DFT results

formula & symmetry & case & functional & result & expt. \\
\hline
TaPtTe3 & P3 & - & r2SCAN+rVV10 & total magnetic moment per atom 0.00 μB/atom & - \\
N1 Zr1 & Immm & treated as non-magnetic & DFT (r2SCAN) & cell volume per atom 12.7 Å3/atom & N1 Zr1 (Fm-3m): volume 11.99 Å³/atom (diffraction) \\
As1 N1 O1 Th2 & P3m1 & - & r2SCAN+rVV10 & total magnetic moment per atom 0.00 μB/atom & - \\
Bi1 La1 O5 Ru1 & P4/nmm & - & r2SCAN+rVV10 & cell volume per atom 17.3 Å3/atom & - \\